First-principles data

| crystal | space group | expt. | method | volume per atom [Å3/atom] |
|---|---|---|---|---|
| wurtzite CdSe | P63mc | volume = 28.05 Å³/atom (diffraction) | Stillinger-Weber (force field) | 28 |